Simulation summary

When Co3Pt2Ni3 (space group P-4m2) (under biaxial strain of +0.8% in the (001) plane) is calculated with rSCAN, the magnetic moment is 1.1 Bohr magnetons per atom. We ran PET-MAD-S 1.6 (machine-learned potential) on Hf4AlGa (space group P4/nbm) and found that its atomic volume is 20 Å³ per atom. When wurtzite lithium bromide (space group P63mc) is calculated with PBE0, the calculated Eg^dir is 6.913 eV. As measured, LiBr (NaCl structure, Fm-3m) has a band gap of 7.6 eV. We ran PBE on ordered Si3.5Ge1.5C2 (space group R3m) and found that its atomic volume is 14 Å³ per atom. We ran PBEsol on Cd2Ta2O7 (space group Fd-3m) (-1.5% biaxial strain in the (001) plane) and found that its atomic volume is 13 Å³ per atom. Experiment gives unstrained Cd2Ta2O7 (Fd-3m) a volume of 12.71 Å³/atom (diffraction). We ran PBEsol on CsBr (caesium bromide) (space group Pm-3m) (lattice parameters set to TlBr values) and found that its C44 is 33.72 GPa, its ν (Hill average) is 0.303, its vL (polycrystal) is 3.709 km s⁻¹, its transverse elastic wave velocity in the polycrystal is 1.973 km s⁻¹ and its θD from the mean sound velocity is 211.6 K. Experiment gives unstrained CsBr (CsCl structure, Pm-3m) a Poisson's ratio of 0.266 (293 K, Hill average of single-crystal constants, ultrasonic pulse) and a Debye temperature of 123 K (298 K, from Debye-Waller factors, X-ray/neutron diffraction or Mossbauer). Experiment gives unstrained CsBr (CsCl type, Pm-3m) a longitudinal speed of sound of 2.478 km/s (single crystal, 298 K, Hill average of single-crystal constants, ultrasonic pulse) and a transverse speed of sound of 1.413 km/s (single crystal, 286 K, Hill average of single-crystal constants, ultrasonic pulse). When ScGa2AlO6 (space group R3) is calculated with SevenNet-l3i5 (machine-learned potential) (remark: without LO-TO splitting), the highest phonon wavenumber at q = 0 (without LO–TO splitting) is 661 cm⁻¹. We ran r2SCAN0 on ScBiO2Te (space group I4mm) and found that its calculated bandgap is 2.1 eV. When MnFeTiO5 (space group Cm) is calculated with PBEsol, the lattice constant a is 9.664 Å, the cell length b is 3.707 Å, the cell parameter along the c axis is 9.902 Å, the D_calc is 4.469 g/cc, the mean distance to the closest neighbouring atom is 1.885 Å and the lattice angle β of the conventional cell is 90.00 degrees. When LiCuFBr (space group P3m1) is calculated with PBEsol, the E_f is -1.3 eV per atom. When CsAu3O2 (space group P-3m1) is calculated with PBE, the min. optical phonon freq. at Γ (imag. as negative) is 18.45 cm⁻¹, the ⟨ε∞⟩ is 4.192 and the polarization-averaged long-wavelength refractive index is 2.047. When SrPbCrNbO6 (space group F-43m) (-2.25% biaxial strain in the (001) plane) is calculated with PBEsol, the magnetic moment is 0.3 Bohr magnetons per atom. We ran r2SCAN+rVV10 on TiSnSe4 (space group P3m1) (remark: without LO-TO splitting) and found that its highest phonon wavenumber at q = 0 (without LO–TO splitting) is 280 cm⁻¹. We ran r²SCAN on ordered Sn0.5Ge0.5Te (space group R-3m) and found that its atomic volume is 29 Å³ per atom. We ran PBEsol on Fe2CoNi (space group P4/mmm) (under biaxial strain of -1% in the (001) plane) and found that its magnetic moment is 1.9 Bohr magnetons per atom. When TiHfNb3Ru5 (space group Pm) is calculated with PBE, the avg. NN distance at the Hf site (14 neighbors) is 2.948 Å. When tetradymite-type Sb2SeTe2 (space group R-3m) (-0.75% biaxial strain in the (0001) plane) is calculated with HSE06 (remark: doubtful: the step to a band edge, which was taken from another method's bands, may not hold here), the calculated bandgap is 0.0 eV. Measurements on unstrained Sb2SeTe2 (R-3m) find a band gap of 0.34 eV (296 K, optical transmission). We ran PBEsol on ZrWTe8 (space group P422) (under biaxial strain of +1% in the (110) plane) and found that its atomic volume is 29 Å³ per atom. When CuAu-ordered GaSb0.5As0.5 (space group P-4m2) (under biaxial strain of +0.8% in the (100) plane) is calculated with PBEsol, the calculated bandgap is 0.0 eV. In experiments on unstrained GaSb0.5As0.5 (alloy, F-43m), the band gap is 0.81 eV. We ran HSE06@PBE on ZrGeO4 (space group I41/a) (+2.4% biaxial strain in the (110) plane) and found that its calculated Eg^dir is 5.969 eV. We ran RPBE on WMo (space group R-3m) and found that its atomic volume is 17 Å³ per atom. We ran r²SCAN on B1-molybdenum mononitride (space group Fm-3m) and found that its D(E) averaged from about 0.2 eV below to about 0.2 eV above EF is 0.840 states/eV per atom and its average Fermi velocity is 5.991 10⁵ m/s. When CoRu2 (space group P-3m1) (on the lattice of CoAl2) is calculated with PBEsol, the calculated bandgap is 0.0 eV. When rutile-type magnesium difluoride (under biaxial strain of -1.5% in the (001) plane) is calculated with LDA, the energy difference ΔE with respect to the unstrained lattice is 3.586 meV atom⁻¹ and the average in-plane stress (tensile positive) is -3.181 GPa.